Simulation summary

Li2TaNbO6 [Amm2], (010) surface, 13.1 Å film; HSE06@PBE; calculated band gap: 5.40 eV
Ge2Si2TiW [F222], (110)-oriented surface, 8.2 Å film; DFT (LDA); density of states within about 0.2 eV of the Fermi level: 0.584 states/eV per atom
Cd5S2Se2Te [I-4m2], (100) surface, 8.6 Å film; HSEsol; calculated smallest direct gap: 1.925 eV
C4Sn3Zr [P-43m]; DFT-PBEsol; hole mass (harmonic mean over directions): 0.713 m_e; shear modulus (Hill average): 62.00 GPa; Young's modulus (Hill average): 161.6 GPa; highest zone-centre vibration of the computed cell: 692.7 cm⁻¹; energy of mixing from ZrC and SnC in the F-43m structure: 74.28 meV/atom
Bi2OSr4 [I4/mmm], (100)-oriented surface, 10.1 Å film; DFT-PBE; surface energy: 0.65 J/m²
Bi3SbTe6 [Cm], Sb_Bi⁰ (site 3 of 3), 30-atom cell; hybrid DFT (HSE06); calculated widest gap near the Fermi level: 0.426 eV; calculated gap between filled and empty levels: 0.426 eV
Hf2GeSiO8 [I-4], Zr substituting for Hf (site 2 of 2), 1 in 4; DFT (r2SCAN); calculated widest gap near the Fermi level: 4.838 eV; calculated gap between filled and empty levels: 4.838 eV
RuCoAl2 [Fm-3m], Ge substituting for Al, 1 in 16; DFT-PBEsol (remark: doubtful); density of states within about 0.4 eV of the Fermi level: 0.434 states/eV per atom
HfPt2Se6 [C2/m], two-dimensional crystal, 2 layers; PBE+D3(BJ); ionization energy: 5.21 eV
Al2O3 [R3m], neutral Al vacancy (5-fold site), 35-atom cell; r²SCAN+D3(BJ); net spin moment of the cell: 3 μB; largest spin moment on one atom: 0.520 μB
α-cristobalite-like CO2 [P41212]; DFT-PBE; volume: 7.8 Å³ per atom; vs experiment: CO2 (Pa-3): volume = 14.82 Å³/atom (150 K, diffraction)
Bi3SbAs2Se3Te6, sheet; HSEsol (remark: doubtful: it includes the strain energy of another functional's geometry); energy of mixing from BiSbSeTe2 and BiAsSeTe2 as such sheets: 8.976 meV/atom
AsIn2P [Cm]; DFT (r2SCAN); lattice constant a: 22.07 Å; lattice constant b: 4.247 Å; lattice constant c: 7.355 Å; density: 5.143 g/cm³; mean distance to the nearest neighbour: 2.579 Å; β of the conventional cell: 109.5 °
alpha-cristobalite O2Si [P41212], (001)-oriented surface, 10.6 Å film; DFT-PBE; ionization energy: 8.15 eV; vs experiment: O2Si (amorphous): ionisation energy = 9.4 eV
AlAsIn2Sb2 [Cm]; DFT-PBEsol; lattice constant a: 7.628 Å; lattice constant b: 13.28 Å; lattice constant c: 4.400 Å; density: 5.243 g/cm³; mean distance to the nearest neighbour: 2.615 Å; mean distance from Al to its 4 nearest neighbours: 2.600 Å
SnGe7 [P3m1], neutral Ge vacancy (site 1 of 7), 32-atom cell; DFT (r2SCAN); mean outward shift of the defect site's first shell of neighbours: -0.225 Å; largest shift of a host atom: 0.256 Å